Computed values

| Compound | Space group | System | Method | Result | experimental value |
|---|---|---|---|---|---|
| RbSrBr3 | Cmcm | - | r2SCAN+rVV10 | magnetic moment per atom 0.00 Bohr magnetons per atom | - |
| Rb2AgVSe4 | Fddd, #70 | - | HSE | theoretical minimum vertical gap between the valence and conduction bands 1.71 eV | - |
| K14Co8O23 | C2/m, #12 | - | r2SCAN+U | ΔH_f -1.38 eV/atom | - |
| LiAlP2S6 | C2/c, #15 | - | HSE | theoretical minimum vertical gap between the valence and conduction bands 3.84 eV | - |
| Ca(OH)2·H2O | Pmm2 | - | r2SCAN+D3 | ΔH_f -1.53 eV/atom | - |
| NaCo2OsO6 | Fdd2, #43 | - | r2SCAN+U | magnetic moment per atom 0.10 Bohr magnetons per atom | - |
| alpha-ThSi2-type CaSi2 | - | - | r²SCAN | V/N 20.3 Å³ per atom | CaSi2 (P-3m1): volume 22.25 Å³/atom (diffraction) |
| KScSiO4 | P31c | - | r²SCAN | crystal density 2.51 g/cm³; cohesive energy 6.08 eV/atom | - |
| La5Nb3N10 | P4mm, #99 | - | r²SCAN | crystal density 6.66 g/cm³; energy above the lowest-energy combination of other phases 24 meV atom⁻¹; cohesive energy 6.32 eV/atom; density of states at the Fermi level 0.01 per eV per atom | - |
| Rb2CoFeO4 | C2, #5 | - | r2SCAN+U | ΔH_f -1.59 eV/atom | - |
| CaSO4 | I41/amd | - | evGW0 from r2SCAN | lowest direct quasiparticle bandgap at the evGW₀ level 10.22 eV | - |
| PbBiTe2Br | P63mc, #186 | start: r²SCAN | G0W0 from r2SCAN | minimum over k of E_c(k) − E_v(k) in r2SCAN-based G0W0 1.87 eV; minimum direct gap minus fundamental gap from G0W0 on top of r2SCAN 0.00 eV | - |
| InTaS2 | P-6m2, #187 | - | linear response in PBEsol | electron-phonon coupling constant λ 0.45 | - |
| HgSi2O5 | P1, #1 | - | r2SCANh | theoretical minimum vertical gap between the valence and conduction bands 5.19 eV; crystal density 4.11 g/cm³; energy above the lowest-energy combination of other phases 53 meV atom⁻¹ | - |
| CmB6 | Pm-3m, #221 | - | r²SCAN | crystal density 7.47 g/cm³; energy above the lowest-energy combination of other phases -38 meV atom⁻¹; cohesive energy 6.32 eV/atom; density of states at the Fermi level 0.16 per eV per atom | - |
| ScTiFe2Co4 | P4/mmm, #123 | - | r²SCAN | crystal density 7.11 g/cm³; cohesive energy 4.87 eV/atom; density of states at the Fermi level 0.315 per eV per atom | - |